DFT results

When Li2SO4 (P21/c) is measured, the density is 2.22 g/cm³ (given as specific gravity). According to GGA-PBE, Li₂SO₄ in I4̄2d has a D_calc of 2.38 g/cm3, an energy relative to the most stable decomposition products of 33 meV/atom and an E_coh of 4.55 eV atom⁻¹.

According to r²SCAN with independent particles and HSE06's gap, at 589 nm, the strontium calcium phosphide Sr₃Ca₃P₄ in P3m1 (gap: HSE06, wavelength: 589, thickness: 500) has a real part of the refractive index at 589 nm (provided the direct gap exceeds the photon energy) of 2.75 and an optical birefringence at λ = 589 nm (provided ħω is below the direct bandgap) of 0.063.

In experiments on CrI2 (monoclinic, C2/m), the density is 5.196 g/cm³. In experiments on CrI2 (phase not stated), the cohesive energy is 2.65 eV per atom (heats of formation). According to r²SCAN+rVV10, CrI2 in P-31m has a D_calc of 5.46 g/cm3, an energy relative to the most stable decomposition products of 63 meV/atom, an E_coh of 2.75 eV atom⁻¹ and a density of states at the Fermi energy of 0.48 per eV per atom.

According to r²SCAN, the beryllium vanadium nitride BeV₄N₅ in R3m (remark: the magnetic order is undecided) has a net magnetization of 0.08 μ_B/atom.

In experiments on Bi2O3 (P21/c), the volume is 16.47 Å³/atom (diffraction). According to GGA-PBE, alpha-Bi₂O₃ in P2₁/c has an atomic volume of 16.7 Å³/atom.

At the r²SCAN level, CoBe3 in Pm-3m shows a shear modulus G of 73 GPa and a Young's modulus of 190 GPa.

At the r²SCAN level, the Mn-Ni-Rh-Pd compound Mn₄NiRh₂Pd in P4/mmm shows an enthalpy of formation of -0.41 eV atom⁻¹.

At the r²SCAN+rVV10 level, Rb9I7 in Immm shows a D_calc of 3.14 g/cm3 and an E_coh of 2.55 eV atom⁻¹.

According to r²SCAN, the zirconium aluminum arsenide Zr₄AlAs in P4/mcc has an enthalpy of formation of -0.71 eV atom⁻¹.

In experiments on SnCu (P63/mmc), the volume is 19.33 Å³/atom (diffraction). According to r²SCAN+rVV10, NiAs-type SnCu in P6₃/mmc has an atomic volume of 18.3 Å³/atom.

According to r²SCAN+rVV10, the Cs-Pd compound Cs₂Pd in Pnma (nonmagnetic calculation) has a D_calc of 5.08 g/cm3 and an E_coh of 1.96 eV atom⁻¹.

According to r²SCANh, BaTiAs₂O₈ in C2/m has a calculated band gap Eg of 4.05 eV.

According to GGA-PBE, the dysprosium copper germanide DyCu₂Ge₂ in I4/mmm has a shear modulus G of 53.9 GPa and a Young's modulus of 137 GPa.

Experimentally, KCoO2 (tetragonal, P4/nmm) has a density of 3.65 g/cm³ (powder, directly measured, not X-ray density). At the r²SCAN level, the potassium cobalt oxide KCoO₂ in I4̄2d shows a D_calc of 3.70 g/cm3 and an E_coh of 4.27 eV atom⁻¹.

According to HSE, double perovskite Ba₂NaIO₆ has an enthalpy of formation of -1.82 eV atom⁻¹.

At the r²SCAN level, the yttrium iridium silicide Y₂Ir₃Si₅ in Ibam shows a D_calc of 9.00 g/cm3, an E_coh of 6.34 eV atom⁻¹ and a density of states at the Fermi energy of 0.331 per eV per atom.

According to PBEsol, Reuss's bound at 300 K, Y2ScPt3 in Immm has a PBEsol-calculated K_Reuss at 300 K of 119 GPa.

At the r²SCAN level, Sr2LuAlO5 in Ima2 shows an atomic volume of 14.6 Å³/atom.

At the the Hubbard-I limit (on PBEsol, with multiplets scaled as the lanthanides' are) level, PuSBr in Pmmn shows a f-ion valence in the Hubbard-I approximation of 3 and a Hubbard-I charge-transfer energy ΔCT (filled bands → f shell) of 3.6 eV.

According to r²SCAN, the cesium lanthanum copper sulfide CsLaCu₂S₄ in Pc has a D_calc of 4.72 g/cm3, an energy relative to the most stable decomposition products of 105 meV/atom and an E_coh of 4.17 eV atom⁻¹.

At the r²SCAN level, the cesium calcium bromide Cs₂CaBr₄ in I4/mmm shows an electronic contribution to the dielectric constant from r2SCAN of 2.70.

In the lab, Ag2SeO4 (Fddd) shows a volume of 14.60 Å³/atom (diffraction). At the r²SCAN level, Ag2SeO4 in Fddd shows an atomic volume of 14.7 Å³/atom.

According to r²SCAN+rVV10, CrMoAs2O6 in P-31c has a D_calc of 4.88 g/cm3, an energy relative to the most stable decomposition products of 101 meV/atom and an E_coh of 5.01 eV atom⁻¹.

According to r²SCAN+rVV10, NaLuSi₂O₈H₄ in P1 has a calculated minimum direct energy gap of 5.98 eV.

At the r²SCAN level, the yttrium beryllium silicide YBe₂Si₂ in I4/mmm shows a D_calc of 3.67 g/cm3, an E_coh of 4.55 eV atom⁻¹ and a density of states at the Fermi energy of 0.33 per eV per atom.

According to r²SCAN, the rubidium nickel selenide Rb₂Ni₅Se₅ in Pmmm has a net magnetization of 0.00 μ_B/atom.

At the r²SCAN level, the Ti-W compound TiW₂ in I4/mmm shows a D_calc of 14.44 g/cm3, an E_coh of 6.90 eV atom⁻¹ and a density of states at the Fermi energy of 0.97 per eV per atom.

According to GGA-PBE, the silver mercury fluoride Ag₂HgF₁₂ in R3̄ has an atomic volume of 17.1 Å³/atom.

At the r²SCAN+U level, the sodium manganese palladium oxide NaMnPd₂O₆ in C2/m shows a D_calc of 4.82 g/cm3 and an energy relative to the most stable decomposition products of 35 meV/atom.

At the r²SCAN level, the scandium indium aluminum oxide Sc₅InAl₂O₁₂ in P1 shows a D_calc of 4.37 g/cm3, an energy relative to the most stable decomposition products of 12 meV/atom and an E_coh of 6.65 eV atom⁻¹.

As measured, AgAuCl4 (C2/c) has a volume of 24.88 Å³/atom (diffraction). At the GGA-PBE level, AgAuCl4 in I4/mcm shows an atomic volume of 24.8 Å³/atom.

According to GGA-PBEsol, the lithium tin oxide Li₄SnO₄ in C2/m has an atomic volume of 10.4 Å³/atom.